| crystal | space group | case | method | remark | result | experiment |
|---|---|---|---|---|---|---|
| NiAs-type MgTe | P63/mmc | Si substituting for Te, 1 in 24 | HSEsol | - | calculated widest gap near the Fermi level 0.878 eV; calculated gap between filled and empty levels 0.878 eV; net spin moment of the cell 2 μB; largest spin moment on one atom 0.379 μB | undoped MgTe (phase not stated): band gap 3.49 eV |
| ordered In₀.₅Ga₀.₅S₀.₁₂₅Se₀.₈₇₅ | #8 | tin atom occupying a gallium lattice site (site 1 of 4), 1 out of 8 | r2SCAN+D3(BJ) | - | substitution energy 1.50 eV | - |
| CuNi₂Ti | #123 | - | DFT-PBEsol | - | density of states within about 0.4 eV of the Fermi level 0.512 states/eV per atom | - |
| IrNi₃Zr₂ | #166 | - | DFT-r2SCAN | - | calculated band gap 0.00 eV | - |
| SnMgCd₈S₂Te₄Se₄ | #10 | - | DFT-PBEsol | doubtful: the cell and its end members may not have kept one structure | energy of mixing from Cd4SnSTe2Se2 and Cd4MgSTe2Se2 in the C2/m structure -3.484 meV/atom | - |
| NiFe₂Mn | #166 | (112̄0)-oriented surface, 4.9-Å-thick slab | DFT-PBEsol | doubtful | surface energy 3.04 J/m2 | - |
| La3NiSi3 | Imm2 | (010) surface, 10.8 Å film | SevenNet-l3i5 (machine-learned potential) | - | surface energy 1.04 J/m2 | - |
| BiMgBaH | #156 | neutral bismuth vacancy defect, supercell size: 32 atoms | DFT-PBEsol | doubtful | net spin moment of the cell 1 μB | - |
| Ni₈Co₄Fe₃Mn | #25 | aluminum atom occupying a nickel lattice site (site 6 of 8), x_Al = 6.25% | DFT-r2SCAN | - | density of states within about 0.4 eV of the Fermi level 0.598 states/eV per atom; spin polarisation near the Fermi level -49.20 %; net spin moment of the cell 48.06 μB; largest spin moment on one atom 3.604 μB | - |
| Nb₃TaHf₃C₇ | #8 | - | DFT-r2SCAN | - | lattice constant a 5.563 Å; lattice constant b 3.212 Å; lattice constant c 18.46 Å | - |
| InAuSb | #156 | neutral gold vacancy defect, 27-atom simulation cell, with respect to the elemental phases | DFT-PBEsol | - | defect formation energy 0.50 eV | - |
| Nb₃Ti₅C₄ | #8 | neutral niobium vacancy defect (site 2 of 2), 24-atom simulation cell, with respect to the elemental phases | DFT-PBEsol | - | defect formation energy 4.18 eV | - |
| Ga₄Nb₅ | #193 | lithium atom occupying a gallium lattice site (9-fold site), 1 out of 16 | r2SCAN+SOC | doubtful: it includes the strain energy of another functional's geometry | substitution energy 2.37 eV | - |
| Cu2InAlTe4 | I-42m | Ag substituting for Cu, 6.25% Ag | DFT-HSE06 | - | lattice constant a 6.153 Å; lattice constant c 12.36 Å; mean distance from the doped site to its 4 nearest neighbours 2.760 Å; change in volume per atom 0.686 % | - |
| PdCs₂F₄ | #123 | strontium atom occupying a cesium lattice site, 1 out of 8 | PET-OMat-S (machine-learned potential) | - | substitution energy -2.32 eV | - |
| CoCaO₂ | #65 | - | DFT-PBEsol | doubtful | volume 11.8 Å³/atom | - |
| Ga₂AgSe₄ | #82 | germanium atom occupying a gallium lattice site (site 1 of 2), 1 out of 10 | vdW-DF3-opt2 | - | density of states within about 0.4 eV of the Fermi level 0.589 states/eV per atom | - |
| ZnCN2 | R-3m | (11-20) surface, 9.7 Å film | DFT-r2SCAN | - | surface energy 0.51 J/m2 | - |
| IrFe₅ | #65 | (010)-oriented surface, 8.6-Å-thick slab | DFT-HSE06 | doubtful: it includes the strain energy of another functional's geometry | surface energy 1.97 J/m2 | - |
| Ag3Cu | P4/mmm | (110) surface, 6.0 Å film | DFT-HSE06 | - | work function 4.12 eV | - |
| ZrNb2C2 | Immm | - | PET-OMAD-S (machine-learned potential) | - | lowest optical phonon at the zone centre (negative if imaginary) 187.6 cm⁻¹ | - |
| Zn₆CaSr₅ | #12 | hafnium atom occupying a strontium lattice site (site 3 of 3), 1 out of 15 | DFT-r2SCAN | - | density of states within about 0.4 eV of the Fermi level 0.694 states/eV per atom | - |
| RuPt2Ni2Al5 | P4mm | - | PET-OMat-S (machine-learned potential) | - | elastic constant C44 94.62 GPa; Poisson's ratio (Hill average) 0.337; longitudinal speed of sound in a polycrystal 5.304 km/s; transverse speed of sound in a polycrystal 2.630 km/s; elastic Debye temperature 369.8 K | - |
| Sc₅CN₄ | #87 | - | DFT-PBEsol | - | volume 11.4 Å³/atom | - |
| Ga₂IrBa | #166 | (112̄0)-oriented surface, 12.8-Å-thick slab | DFT-PBEsol | - | work function 3.33 eV | - |
| MoO3-II | P21/m | Cd substituting for Mo, 1 in 8 | optB86b-vdW | - | calculated widest gap near the Fermi level 1.277 eV; calculated gap between filled and empty levels 0.390 eV | undoped MoO3 (orthorhombic alpha-MoO3, Pnma): band gap 3.2 eV |
| Mo3SnS7Te | P3m1 | V substituting for Mo (site 1 of 3), 1 in 9 | rVV10 | - | density of states within about 0.4 eV of the Fermi level 0.186 states/eV per atom | - |
| ordered Ta₁.₅Nb₀.₅O₅ | #8 | nitrogen atom occupying an oxygen lattice site (site 8 of 8), x_N = 10% | DFT-PBEsol | - | net spin moment of the cell 1 μB; largest spin moment on one atom 0.239 μB | - |
| MgCdS2 | Pna21 | (100) surface, 3.5 Å film | SCAN | - | electron affinity 3.10 eV | - |
| Zr₂N₂O | #139 | (101)-oriented surface, 7.5-Å-thick slab | DFT-HSE06 | - | mean distance to the nearest neighbour 2.006 Å; distance between the film's outermost nuclei 5.573 Å; shortest distance between two atoms 1.956 Å | - |
| Co₁₀Rh₃Ir₃ | #5 | - | PET-OMat-S (machine-learned potential) | - | volume 12.1 Å³/atom | - |
| InGeS3 | - | Te substituting for S in a sheet, 16.7% Te | DFT-HSE06 | doubtful | ionization energy 6.61 eV | - |